compound & symmetry & experiment & functional & result \\
\hline
Cr$_{6}$RuPdN$_{2}$ & P4/mmm & - & DFT-PBE & mass density 8.018 g/cc; average nearest-neighbor distance 2.070 Å; lattice parameter along the a axis 3.820 Å; unit-cell parameter c 7.770 Å; mean Cr-site bond distance (CN = 2) 1.925 Å \\
Li$_{3}$Ag & Fm-3m & a = 6.515 Å (X-ray powder diffraction) & DFT-PBE & mass density 3.176 g/cc; average nearest-neighbor distance 2.796 Å; lattice parameter along the a axis 6.456 Å; mean Ag-site bond distance (CN = 8) 2.796 Å \\